r2SCAN gives the CaScO2(210) surface (No. 227) a surface energy of 0.98 J/m².

r2SCAN+rVV10, with independent particles gives CdBi2 (Pnnm) a film's extinction coefficient k at 248 nm of 2.47 and a film's refractive index n at 248 nm of 1.05.

r2SCAN predicts that scheelite SrWO4 (No. 88) has a bulk modulus of 73 GPa. Measurements on SrWO4 (I41/a) find a bulk modulus of 63 GPa (scheelite, powder, ADXRD in diamond-anvil cell).

anisotropic Eliashberg theory in r2SCAN gives LiTb3Ir2 (No. 164) a superconducting temperature by anisotropic Eliashberg theory in r2SCAN of 0.0 K.